First-principles data

trigonal Hg₄S₃Se [P3m1] / GGA-PBE / volume: 28 Å³ per atom
orthorhombic PbSrAsI [Pmm2] / revTPSS (remark: doubtful: the gap is so narrow that the bands may be inverted) / hole mass (harmonic mean over directions): 0.738 m_e
cubic GeC₇ [P4̄3m] / HSEsol / calculated smallest direct gap: 3.455 eV
rhombohedral AlGaN₂ [R3m], R3m order with 25% unlike pairs / r²SCAN / energy relative to the R3m order with 38% unlike pairs: 0.734 meV/atom
L12 Fe3Pt [Pm-3m] / GGA-PBEsol / bulk modulus: 184 GPa
tetragonal WCaBa₂S₆ [I4/m], -3% biaxial strain in the (001) plane / GGA-PBEsol / lattice constant a: 6.672 Å / lattice constant c: 10.48 Å / density: 4.921 g/cm³ / mean distance to the nearest neighbour: 2.532 Å / shortest distance from S to its first shell of neighbours: 2.328 Å / longest distance from S to its first shell of neighbours: 2.444 Å
tetragonal InGe [I4̄m2] / r²SCAN / formation energy: 0.2 eV per atom
NaOsCa2O6 [Fm-3m] / rVV10 / net magnetic moment: 0.0 μB per atom
cubic TaPb₂ScO₆ [Fm3̄m] / GGA-PBE / formation energy: -2.3 eV per atom
tetragonal AlBiO₃ [I4/mcm] / LDA / volume: 11 Å³ per atom
Mg2HfSiO6 [R3] / SevenNet-0 (machine-learned potential) / formation energy: -2.9 eV per atom
antifluorite potassium oxide, +1.6% uniaxial strain along [111], other dimensions held / PET-OMAD-S (machine-learned potential) / lowest optical phonon at the zone centre (negative if imaginary): 149.8 cm⁻¹
V2WTi [Fm-3m] / GGA-PBEsol / density of states within about 0.2 eV of the Fermi level: 1.674 states/eV per atom / mean Fermi velocity: 3.784 10⁵ m/s / shear modulus (Hill average): 56.05 GPa / Young's modulus (Hill average): 154.0 GPa / elastic constant C11: 294.8 GPa / elastic constant C12: 156.4 GPa
rhombohedral Cs₆OI₄ [R3̄c] / MACE-MPA-0 (machine-learned potential) / elastic constant C44: 4.34 GPa / Poisson's ratio (Hill average): 0.272 / longitudinal speed of sound in a polycrystal: 2.049 km/s / transverse speed of sound in a polycrystal: 1.147 km/s / elastic Debye temperature: 102.2 K
hexagonal Ga₃Hf₅ [P6₃/mcm], +2.4% biaxial strain in the (0001) plane / PET-MAD-S 1.6 (machine-learned potential) / volume: 20 Å³ per atom [measured: unstrained Ga3Hf5 (P63/mcm): volume 19.48 Å³/atom (diffraction)]
tetragonal AlInPAs [P4̄m2], on the lattice of InGaPAs / GGA-PBE / mean distance to the nearest neighbour: 2.501 Å / mean distance from the Al site to its 4 nearest neighbours: 2.465 Å
Co2MnGe [Fm-3m] / GGA-PBE / density: 8.659 g/cm³ / mean distance to the nearest neighbour: 2.482 Å / lattice constant a: 5.731 Å / mean distance from the Ge site to its 8 nearest neighbours: 2.482 Å [measured: a = 5.743 Å (L21, 298 K)]
tetragonal BiCa₄As [I4mm] / r²SCAN / density: 4.054 g/cm³ / mean distance to the nearest neighbour: 3.100 Å / lattice constant a: 4.707 Å / lattice constant c: 16.42 Å / mean distance from the Bi site to its 9 nearest neighbours: 3.343 Å
orthorhombic TaCu₂TlS₄ [Ama2], -1.2% biaxial strain in the (001) plane / GGA-PBEsol / mean electron effective mass: 1.11 electron masses
hexagonal AlBNSb [P6̄m2] / PBE+D3 / shear modulus (Hill average): 30.69 GPa / Young's modulus (Hill average): 79.31 GPa / elastic constant C11: 287.9 GPa / elastic constant C12: 128.0 GPa / elastic constant C13: 6.44 GPa / elastic constant C33: 31.00 GPa
NiAs-type BaO [P63/mmc] / optB88-vdW / formation energy: -3.0 eV per atom [measured: BaO (Fm-3m): formation enthalpy -556.7 kJ/mol, or -2.885 eV/atom]
trigonal Ga₂AlIn₃P₆ [P31m] / HSE06@PBE / calculated smallest direct gap: 1.763 eV
tetragonal WMoO₆ [P4/mmm], +0.5% biaxial strain in the (001) plane / PET-OMat-S (machine-learned potential) / volume: 14 Å³ per atom
pyrite-type magnesium ditelluride, -0.75% biaxial strain in the (111) plane / LDA / energy relative to the unstrained cell: 0.853 meV/atom / mean in-plane stress, positive in tension: -0.662 GPa
monoclinic Nb₃Hf₃C₂N₄ [C2/m] / PET-OMat-S (machine-learned potential) / shear modulus (Hill average): 139.5 GPa / Young's modulus (Hill average): 355.1 GPa / Poisson's ratio (Hill average): 0.273 / longitudinal speed of sound in a polycrystal: 6.455 km/s / transverse speed of sound in a polycrystal: 3.609 km/s / elastic Debye temperature: 529.1 K
ZrPtS4, sheet, +1.6% uniaxial strain along a shortest lattice vector / HSE / electron affinity: 5.0 eV
Au9Ag2CuIn3 [P3m1], at 4 GPa / GGA-PBE / lattice constant a: 4.536 Å / lattice constant c: 16.75 Å / density: 13.34 g/cm³ / mean distance to the nearest neighbour: 2.701 Å / shortest distance from Au to its first shell of neighbours: 2.558 Å / longest distance from Au to its first shell of neighbours: 3.366 Å
monoclinic Al₃In₂Sc₃N₈ [Cm], +0.75% biaxial strain in the (010) plane / SCAN (remark: doubtful) / mean electron effective mass: 1.40 electron masses
Cd2PbP2 [P-4m2] / vdW-DF-cx / density of states within about 0.2 eV of the Fermi level: 0.463 states/eV per atom
monoclinic NiPdPt₂Si₄ [Pm], +2% biaxial strain in the (100) plane, other dimensions held / MACE-MPA-0 (machine-learned potential) / energy relative to the unstrained cell: 11.63 meV/atom / mean in-plane stress, positive in tension: 6.099 GPa
CuPt-ordered GaAlAs2 [R3m] / PET-OMAD-S+D3(BJ) (machine-learned potential) / shear modulus (Hill average): 36.98 GPa / Young's modulus (Hill average): 94.45 GPa / Poisson's ratio (Hill average): 0.277 / Vickers hardness (empirical estimate): 5.584 GPa / longitudinal speed of sound in a polycrystal: 5.093 km/s / transverse speed of sound in a polycrystal: 2.829 km/s
CoNiGeSi [Pmc21], -0.75% biaxial strain in the (100) plane / GGA-PBE / volume: 13 Å³ per atom